Computed values

crystal, space group, system, measured, method, remark, result
RhMn2B2, Cmmm, [010]–[001] shear strain: +3%, -, HSE12s, -, density of states within about 0.2 eV of the Fermi level 0.223 states/eV per atom; spin polarisation near the Fermi level 8.92 %; largest spin moment on one atom 4.136 μB
Ge8Si7C, R3m, -, -, DFT-PBEsol, -, shear modulus (Hill average) 55.14 GPa; Young's modulus (Hill average) 135.9 GPa; elastic constant C11 159.6 GPa; elastic constant C12 50.50 GPa; elastic constant C13 38.70 GPa; elastic constant C33 186.8 GPa
SnIrCa, P4/nmm, -, -, DFT-r2SCAN, -, volume 23 Å³/atom
2H delafossite CuYO2, -, "+1% (0001) biaxial strain, out-of-plane dimension fixed", unstrained CuYO2 (phase not stated): optical gap = 3.5 eV, DD-PBE0, -, computed band gap 4.4 eV
GaCuNiRh, F-43m, -, -, DFT-PBEsol, -, density of states within about 0.2 eV of the Fermi level 0.355 states/eV per atom; mean Fermi velocity 4.957 10⁵ m/s; shear modulus (Hill average) 68.58 GPa; Young's modulus (Hill average) 185.1 GPa; elastic constant C11 248.7 GPa; elastic constant C12 183.7 GPa
InGa2Sb2, P-3m1, -, -, DFT-PBEsol, -, formation energy 0.0 eV/atom
MnLuNO, P4/mmm, -, -, DFT-PBEsol, not the ground state; without LO-TO splitting, highest zone-center phonon 536 cm-1
4H-ZnS, P63mc, +0.5% uniaxial strain along [0001], "unstrained ZnS (4-layer polytype, P63mc): volume = 19.81 Å³/atom (diffraction)", DFT-r2SCAN, -, volume 20 Å³/atom
Mo3V3Ge2, R32, -, -, DFT-r2SCAN, -, lattice constant a 6.833 Å; lattice constant c 8.354 Å; density 8.640 g/cm³; mean distance to the nearest neighbour 2.475 Å
AuC2N3, Cmcm, -, -, r2SCAN+D3(BJ), -, computed band gap 2.5 eV
Ni2ZnSi2, I4/mmm, -, -, PET-OMat-S (machine-learned potential), -, formation energy -0.2 eV/atom
D022 Al3V, -, "+1% (110) biaxial strain, out-of-plane dimension fixed", -, DFT-HSE06, -, computed band gap 0.0 eV
Al2GaP2As, Imm2, -, -, DFT-HSE06, -, computed band gap 2.1 eV
PdNbGe, P-6m2, -, -, WC, -, volume 16 Å³/atom
AlHgAgTe3, Cm, -, -, r2SCAN+rVV10, -, volume 32 Å³/atom
Al2InNAs2, P3m1, (0001)-plane biaxial strain: +1.5%, -, SCAN0, -, "computed smallest direct gap 1.010 eV; energy relative to the unstrained cell 4.792 meV/atom; mean in-plane stress, positive in tension 2.807 GPa"
CsCo2P2, I4/mmm, +1.6% uniaxial strain along [001], -, PET-OMat-S (machine-learned potential), -, lowest optical phonon at the zone centre (negative if imaginary) 60.64 cm⁻¹
Ca2SrO3, Immm, -, -, DFT-PBEsol, -, hole mass (harmonic mean over directions) 1.177 m_e; shear modulus (Hill average) 26.91 GPa; Young's modulus (Hill average) 73.23 GPa; Poisson's ratio (Hill average) 0.361; longitudinal speed of sound in a polycrystal 5.662 km/s
YLa3S6, P3m1, (11-20)-plane biaxial strain: -1.5%, -, DFT-HSE06, -, computed band gap 3.0 eV
InAgPt2, P4/mmm, -, -, MS1, -, volume 16 Å³/atom
AgIBr6, Fm-3m, -, -, DFT-PBEsol, -, formation energy -0.2 eV/atom
In4BNP4, Cm, -, -, PET-OMAD-S (machine-learned potential), -, elastic Debye temperature 335.5 K
Sn2GeSi5, P3m1, -, -, DFT-r2SCAN, -, density of states within about 0.2 eV of the Fermi level 0.058 states/eV per atom
BeZnTe2, R3m, -, -, DFT-r2SCAN, -, static dielectric constant 9
SnGeSi6, R3m, -, -, GFN1-xTB (tight binding), -, volume 23 Å³/atom
Rb2K2LiF5, C2/m, -, -, DFT-HSE06, -, computed band gap 7.8 eV
Al2Ga3BN6, P3m1, -, -, DFT-HSE06, -, computed band gap 3.9 eV
Ag2WNbTa2, Cmmm, -, -, DFT-PBEsol, -, lowest optical phonon at the zone centre (negative if imaginary) 34.30 cm⁻¹
Au3CuI4, P-43m, -, -, rSCAN, -, formation energy -0.1 eV/atom
ordered Ga0.75In0.25N, R3m, -, "Ga0.75In0.25N (alloy, wurtzite, P63mc): band gap = 2.71 eV (film, spectroscopic ellipsometry)", DFT-HSE06, -, computed band gap 1.7 eV
Ga2Al2P3As, P3m1, -, -, BEEF-vdW, -, lowest optical phonon at the zone centre (negative if imaginary) 58.90 cm⁻¹
ilmenite-type TiZnO3, R-3, "+2.4% (0001) biaxial strain, out-of-plane dimension fixed", -, LDA+U, -, "energy relative to the unstrained cell 18.93 meV/atom; mean in-plane stress, positive in tension 11.83 GPa"